hexagonal W<sub>2</sub>GaC (P6<sub>3</sub>/mmc), at 6 GPa
functional: MS-PBEl
electronic density of states near the Fermi level (within about 0.2 eV): 0.512 states/eV per atom

cassiterite (SnO<sub>2</sub>), +1.5% biaxial strain in the (100) plane, other dimensions held
functional: PBEsol+D3(BJ)-ATM+SOC
energy difference ΔE with respect to the unstrained lattice: 7.738 meV per atom
average in-plane normal stress (+ tensile, − compressive): 6.643 GPa

hexagonal IrCu<sub>3</sub> (P-6m2)
functional: DFT-LDA
remark: doubtful
⟨v<sub>F</sub>⟩: 5.118 10⁵ m/s

K2PtCl4 (No. 123)
functional: DFT (PBEsol)
remark: without LO-TO splitting
maximum zone-center phonon frequency (no LO-TO splitting): 333 1/cm
experimental value: highest zone-centre phonon 333 cm⁻¹ (powder, Raman)

NbPt2S3Se3 (P3m1)
functional: PBEsol+DMFT
largest long-lived d-shell local moment in the paramagnetic state: 0.200 μ_B
largest instantaneous d-shell magnetic moment: 1.713 μ_B
QP mass enhancement: 1.140

tetragonal Rb<sub>2</sub>NaNbO<sub>4</sub> (I-42m)
functional: HSE06 hybrid DFT
calculated minimum direct band gap: 4.934 eV
polycrystalline shear modulus in the Voigt-Reuss-Hill approximation: 6.76 GPa
polycrystalline Young's modulus (Hill): 18.97 GPa
second-order elastic constant C<sub>11</sub>: 35.79 GPa
second-order elastic constant C<sub>12</sub>: 24.31 GPa
second-order elastic constant C<sub>13</sub>: 27.95 GPa

orthorhombic WCoPt (Imm2)
functional: vdW-DF3-opt2
cell volume per atom: 14 Å3/atom

rhombohedral CaBiSbTiO<sub>6</sub> (R3)
functional: MS1
formation energy from the elements: -2.2 eV atom⁻¹